Calculated properties

RhPtBi2 in Pm, No. 6
functional: r2SCAN
plasma energy ħω_p: 5.42 eV
square root of the mean-square Fermi velocity: 7.25 ×10⁵ m/s
ρ0λ product: 12.6 ×10⁻¹⁶ Ω m²
smallest intraband plasma frequency: 4.77 eV
maximum Drude plasma frequency: 6.27 eV
electrical resistivity times electron mean free path (ρ·λ) for transport along the best axis: 9.71 ×10⁻¹⁶ Ω m²

CrTa2O5N in Pc, No. 7
functional: r2SCAN+U
energy separation to the next valence band of the same spin: 0.00 eV

BaLaN4 in C2, No. 5
functional: r2SCAN
Ba 5p orbital occupancy per atom: 5.9
Ba 5p-band center vs. EF (occupied states): -13.53 eV
La 5d orbital occupancy per atom: 1.8
La 5d-band center vs. EF (occupied states): -3.52 eV
La 4f orbital occupancy per atom: 0.3
La 4f-band center vs. EF (occupied states): -2.02 eV

VSb2F8 in C2/c
functional: r2SCAN+U
absolute difference between majority- and minority-spin VBM energies: 3.24 eV
fully spin-polarised energy range at the bottom of the conduction band: 0.07 eV

C4H6FeO6 in P212121, No. 19
functional: r2SCAN+U+rVV10
largest on-site spin moment (sphere-integrated): 3.45 μ_B
average spin splitting in the highest 1 eV of occupied states: 0.000 eV
average spin splitting in the lowest 1 eV of unoccupied states: 0.004 eV
total energy of the lowest non-AM ordering minus that of the lowest AM ordering: 0.1 meV per magnetic atom

LiTaH4 in P4/mmm
functional: r2SCAN
optical dielectric constant (real part, 633 nm): -0.88
optical dielectric constant (imaginary part, 633 nm): 14

Y12Co6Bi in Im-3, No. 204
functional: r2SCAN
Y 4d orbital occupancy per atom: 2.1
Y 4d-band center vs. EF (occupied states): -1.54 eV
Co 3d orbital occupancy per atom: 7.9
Co 3d-band center vs. EF (occupied states): -1.80 eV
Bi 6s orbital occupancy per atom: 1.6
Bi 6s-band center vs. EF (occupied states): -11.34 eV

Sr3CaPo4 in Cmmm, No. 65
functional: r2SCAN shifted to the HSE06 gap+SOC
theoretical absorption onset energy minus bandgap: 0.63 eV
E_onset (direct absorption, α = 10/μm): 2.55 eV
linear absorption coefficient (direct transitions, 589 nm): 1.8 per μm
maximum theoretical PV efficiency for a 0.5-micrometer-thick absorber (direct absorption only): 15.0 %

YSc2MgPt4 in R-3m, No. 166
functional: r2SCAN
volume per atom: 18 A^3/atom

K2Cu5(OH)4Cl8·2H2O in Pc
functional: HSE06
maximum magnitude of the atomic-sphere moment μ(Cu): 0.75 μ_B

K2UGeO6 in P42/m, No. 84
functional: r2SCAN shifted to the HSE06 gap
ordinary refractive index at 589 nm: 1.81
nc(589 nm): 1.75

Rb3PaPu2Te6 in C2/m, No. 12
functional: HSE06
theoretical Eg (direct): 0.48 eV

Ni2Rh3Pt4 in C2/m, No. 12
functional: r2SCAN
average Bader volume per Ni atom: 10.1 Å^3
average Bader volume per Rh atom: 13.8 Å^3
average Bader volume per Pt atom: 16.0 Å^3

Tl3LaPu2S6 in C2/m, No. 12
functional: r2SCAN+rVV10 shifted to the HSE06 gap
refractive index at 589 nm normal to the ab plane: 2.52
refractive index for 589 nm light polarised parallel to the a-axis: 2.60
refractive index nb at 589 nm: 2.63

NaTiI4 in P2/m
functional: r2SCAN+U+rVV10
energy above the convex hull: 20 meV per atom
ρ: 4.48 g/cm^3
heat of formation with spin-orbit effects included: -1.079 eV atom⁻¹

Ba2NiMnClF7 in P21/m, No. 11
functional: r2SCAN+U
Ba 5p orbital occupancy per atom: 6.0
mean energy of the filled barium 5p states measured from the valence band edge: -11.21 eV
Ni 3d orbital occupancy per atom: 8.2
mean energy of the filled nickel 3d states measured from the valence band edge: -3.00 eV
Mn 3d orbital occupancy per atom: 5.2
mean energy of the filled manganese 3d states measured from the valence band edge: -1.98 eV

KVO2(SeO4)·H2O in P21/c, No. 14
functional: r2SCAN
K 3p orbital occupancy per atom: 6.0
mean energy of the filled potassium 3p states measured from the valence band edge: -10.50 eV
V 3d orbital occupancy per atom: 2.9
mean energy of the filled vanadium 3d states measured from the valence band edge: -2.59 eV
H 1s orbital occupancy per atom: 0.4
mean energy of the filled hydrogen 1s states measured from the valence band edge: -6.89 eV

YCoGa in C2/m, No. 12
functional: r2SCAN
net magnetization: 0.0 μB per atom

Cs3Ag2PuCl8 in C2/m, No. 12
functional: r2SCAN+rVV10 shifted to the HSE06 gap
long-wavelength refractive index: 1.66
electronic dielectric constant: 2.76
refractive index at a wavelength of 589 nm: 1.68
optical birefringence (λ → ∞): 0.038
birefringence at 589 nm: 0.040
νd: 43

RbAgHfTeSeS in P21/m, No. 11
functional: r2SCAN+rVV10
E_f: -1.2 eV atom⁻¹

Li2MgHfS4 in I-4m2
functional: r2SCAN shifted to the HSE06 gap
ordinary refractive index at 589 nm: 2.72
nc(589 nm): 2.69

Cu3AsSe2S2 in Fmm2, No. 42
functional: r2SCAN
ε″ (interband, 3 eV): 9.1
ε″ (interband, 5 eV): 5.5

NbCuSi2 in P4/nmm, No. 129
functional: r2SCAN
ε″ (interband, 3 eV): 21
ε″ (interband, 5 eV): 17

K14ZnGe16 in Pmn21, No. 31
functional: r2SCAN
volume per atom: 32 A^3/atom
observed: volume 31.89 Å³/atom (150 K, diffraction)